When SrCu2Ge2 (I4/mmm) is calculated with WC, the cell volume per atom is 18 Å3/atom.
When TaTiN2 (P-6m2) is calculated with MACE-MPA-0 (machine-learned potential), the cell volume per atom is 10 Å3/atom.
We ran PBE on Zr3Al (Pm-3m) and found that its cell volume per atom is 21 Å3/atom. Measurements on it find a volume of 21.18 Å³/atom (diffraction).
We ran PET-MAD-S 1.6 (machine-learned potential) on GeSi2C2Sn (P3m1) and found that its cell volume per atom is 15 Å3/atom.
When Zr2TiPdSi4 (Pm) is calculated with PET-OMAD-S (machine-learned potential), the cell volume per atom is 16 Å3/atom.
When LuYIn2 (Fm-3m) is calculated with MACE-MPA-0 (machine-learned potential), the cell volume per atom is 26 Å3/atom.
We ran PBEsol on vacancy-ordered double perovskite Rb2SnBr6 (Fm-3m) and found that its cell volume per atom is 33 Å3/atom.
When MgZnSi2N4 (P21) is calculated with PBE, the cell volume per atom is 11 Å3/atom.